K2VO2F3 (Pnma): theory against experiment

### Volume
| source | value | notes |
|---|---|---|
| r2SCAN | 14.59 Å³/atom | calculated |
| r²SCAN+rVV10 | 14.2 Å³/atom | calculated |
| expt. | 14.84 Å³/atom | diffraction |